Calculated properties

tetragonal platinous sulfide | SevenNet-0 (machine-learned potential) (remark: without LO-TO splitting) | highest Γ-point phonon frequency: 389 cm-1
hexagonal CaLi₅ in P6/mmm | DFT (LDA) (remark: without LO-TO splitting) | highest Γ-point phonon frequency: 408 cm-1
cubic CdZnGa₄O₈ in F4̄3m, under 20 GPa pressure | DFT-PBEsol (remark: without LO-TO splitting) | highest Γ-point phonon frequency: 836 cm-1
tetragonal BaPd₂P₂ in P4/mmm | DFT-PBEsol (remark: without LO-TO splitting) | highest Γ-point phonon frequency: 325 cm-1
tetragonal Sr₂SnPbO₆ in P4mm | SevenNet-0 (machine-learned potential) (remark: without LO-TO splitting) | highest Γ-point phonon frequency: 656 cm-1
tetragonal InGa₂AlAs₄ in P4̄m2, -1.2% axial strain in the [100] direction | DFT-PBEsol (remark: without LO-TO splitting) | highest Γ-point phonon frequency: 368 cm-1
orthorhombic PbSnS₂ in Pmm2 | DFT-r2SCAN (remark: without LO-TO splitting) | highest Γ-point phonon frequency: 159 cm-1
hexagonal PbZnS₂ in P6₃mc, in the PbZnSe₂ lattice | rVV10 (remark: without LO-TO splitting) | highest Γ-point phonon frequency: 279 cm-1
tetragonal Mg₂YPO₂ in I4/mmm | SevenNet-l3i5 (machine-learned potential) (remark: without LO-TO splitting) | highest Γ-point phonon frequency: 421 cm-1
rhombohedral Mo₃N₂ in R3̄m | PET-MAD-S 1.6 (machine-learned potential) (remark: without LO-TO splitting) | highest Γ-point phonon frequency: 608 cm-1
cubic MnNiGeSn in F4̄3m | PET-OMat-S (machine-learned potential) (remark: without LO-TO splitting) | highest Γ-point phonon frequency: 155 cm-1
cubic VFeSb | MACE-MPA-0 (machine-learned potential) (remark: without LO-TO splitting) | highest Γ-point phonon frequency: 215 cm-1
rock-salt caesium chloride in Fm3̄m | DFT (LDA) (remark: without LO-TO splitting) | highest Γ-point phonon frequency: 114 cm-1 [experiment: CsCl (Pm-3m): highest zone-centre phonon = 101 cm⁻¹ (film, far-infrared transmission)]
hexagonal HfZrFe₂Si₂ in P6̄2m | SevenNet-l3i5 (machine-learned potential) (remark: without LO-TO splitting) | highest Γ-point phonon frequency: 383 cm-1
cubic PbHfO3 in Pm-3m | DFT-r2SCAN (remark: without LO-TO splitting) | highest Γ-point phonon frequency: 569 cm-1
cubic ordered Zn₀.₂₅Cd₀.₇₅Te in P4̄3m, -2.4% axial strain in the [110] direction | DFT (LDA) (remark: without LO-TO splitting) | highest Γ-point phonon frequency: 179 cm-1
tetragonal ordered BaSe₀.₅S₀.₅ in P4/mmm, (001)-plane biaxial strain: +3.6%, cell clamped out of plane | MACE-MPA-0+D3(BJ) (machine-learned potential) (remark: without LO-TO splitting) | highest Γ-point phonon frequency: 150 cm-1
indium monoantimonide, -1% axial strain in the [111] direction | DFT-r2SCAN (remark: without LO-TO splitting) | highest Γ-point phonon frequency: 176 cm-1 [experiment: unstrained InSb (F-43m): highest zone-centre phonon = 179.5 cm⁻¹ (300 K, THz-TDS and far-FTIR reflectivity)]
zinc-blende Sn₀.₅Ge₀.₅ | LAK (remark: without LO-TO splitting) | highest Γ-point phonon frequency: 230 cm-1
cubic Co₃RhAl₄ in Im3̄m | DFT-PBE (remark: without LO-TO splitting) | highest Γ-point phonon frequency: 393 cm-1
rhombohedral ordered ZnSe₀.₅Te₀.₅ in R3m | Stillinger-Weber (force field) (remark: without LO-TO splitting) | highest Γ-point phonon frequency: 314 cm-1
AlBNSb in R3m | DFT-PBEsol (remark: without LO-TO splitting) | highest Γ-point phonon frequency: 817 cm-1
cubic tripotassium antimonide in Fm3̄m, under 2 GPa pressure | DFT-r2SCAN (remark: without LO-TO splitting) | highest Γ-point phonon frequency: 133 cm-1
NaBO2 in P21/c | SevenNet-l3i5 (machine-learned potential) (remark: without LO-TO splitting) | highest Γ-point phonon frequency: 1408 cm-1